When rhombohedral GeMg$_2$O$_6$Si in No. 146 is calculated with revPBE+D3, the hole effective mass m$_h$* harmonically averaged over directions is 2.222 m_0.
We ran SevenNet-0+D3(BJ) (machine-learned potential) on S substituting for N (site 7 of 8) in YSc5In2N8 in R3m (1 in 24) and found that its ΔE$_{sub}$ is 0.58 eV.
When a (100) slab of orthorhombic AlF$_5$Fe in No. 71 (3.6 Å film) is calculated with PBEsol, the magnetic moment is 0.57 Bohr magnetons per atom.
When a neutral nitrogen-on-carbon antisite in rhombohedral CNTiZr in No. 160 (28-atom cell) is calculated with PBEsol, the electronic density of states near the Fermi level (within about 0.4 eV) is 0.300 states/eV per atom.
We ran PBEsol on a (001) slab of rock-salt europium monoxide (9.9 Å film) and found that its surface energy σ is 0.72 J/m^2.
When a neutral Sn vacancy in Cu3Sn in P63/mmc (24-atom cell, Sn-rich) is calculated with PBE (remark: doubtful: it includes the strain energy of another functional's geometry), the defect formation enthalpy ΔH$_f$ is 1.18 eV.
When a (001) film of Ba2SnO4 (about 13 Å thick, with Sr for the outermost Ba) is calculated with HSE06, the IP is 5.61 eV.
When tetragonal NbAs (niobium arsenide) in No. 109 is calculated with PBEsol, the ΔH$_f$ is -0.75 eV atom⁻¹.
When WReO6 in P4/mmm is calculated with PBE, the atomic volume is 13.9 Å³/atom.
When a (110) slab of orthorhombic NbP$_2$Ta in No. 25 (8.2 Å film) is calculated with PBEsol, the ⟨d$_{NN}$⟩ is 2.461 Å, the z$_{max}$ − z$_{min}$ of the slab's atomic positions is 7.278 Å and the shortest nearest-neighbor distance is 2.369 Å.
We ran r²SCAN+D3(BJ) on a freestanding sheet of rhombohedral Hf$_3$SSe$_5$ in No. 146 (2 layers) and found that its ⟨d$_{NN}$⟩ is 2.605 Å, its geometric thickness (center to center of the outermost atoms) is 9.326 Å and its avg. interlayer spacing is 6.193 Å.
We ran PET-OMAD-S (machine-learned potential) on Si5GeC2 in P-42m and found that its bulk modulus K is 127 GPa.
We ran HSE06@PBE on scrutinyite-type tin dioxide and found that its theoretical bandgap is 2.61 eV. In the lab, SnO2 (Pbcn) shows a band gap of 3.74 eV (film, optical transmission).
We ran LDA on rhombohedral SbI3 in R-3 and found that its hole effective mass m$_h$* harmonically averaged over directions is 1.649 m_0.
We ran rSCAN on a (010) slab of monoclinic CsInTe$_3$ in No. 14 (19.9 Å film) and found that its electron affinity χ is 3.11 eV.
When S substituting for N (site 2 of 2) in Zr4CN3 in Cmmm (1 in 12) is calculated with PBE, the cell parameter a is 6.610 Å, the lattice constant b is 9.346 Å, the c is 3.295 Å, the average distance from the impurity site to the 6 nearest atoms is 2.490 Å and the relative change in volume per atom is 2.942 %.